crystal, symmetry, case, functional, remark, atomic volume [Å3/atom], measured
ordered Hf1.5Zr0.5InC, P3m1, -, MACE-MPA-0 (machine-learned potential), -, 17.9, -
ZrPtPdZn, Imm2, -, HSE, -, 16.4, -
TaB, Cmcm, -, r²SCAN, -, 11.3, volume = 11.21 Å³/atom (diffraction)
ordered AlAs0.25Sb0.75, Amm2, at 3 GPa, r²SCAN, -, 26.6, -
Zr2SnAsTe2, P-4m2, -, r2SCAN+D3(BJ), -, 23.1, -
GaAl2B2N5, Imm2, -, DFT-LDA, -, 8.4, -
Ga3Al3P4Sb2, Pmm2, -, PET-MAD-S 1.6 (machine-learned potential), -, 23.0, -
BeCd2Se3, Cc, -, GGA-PBEsol, -, 23.6, -
CaF2-type PtGa2, -, -1% [001] uniaxial strain, SevenNet-0 (machine-learned potential), -, 18.1, unstrained PtGa2 (Fm-3m): volume = 17.21 Å³/atom (diffraction)
AlN, R3m, -1.6% [0001] uniaxial strain, GGA-PBEsol, -, 10.4, unstrained AlN (P63mc): volume = 10.43 Å³/atom (diffraction)
Zn5SnSi, P4/mmm, -, HSE, -, 18.0, -
C2ClNO, P-1, at 1.5 GPa, r2SCAN+D3(BJ), -, 15.2, -
Mg4LaY, F-43m, "biaxial ε_∥ = -3%, (110) plane", r²SCAN, -, 26.1, -
Ba2LuBiO6, R-3, -, r²SCAN, -, 15.5, -
ZrTaSi2O7, C2, -, GGA-PBEsol, "doubtful: the cells may be in different spin or electronic states, so their differences needn't come from the stated change", 11.8, -
AgVGe, P4/nmm, -, r2SCAN+D3(BJ)-ATM, -, 16.1, -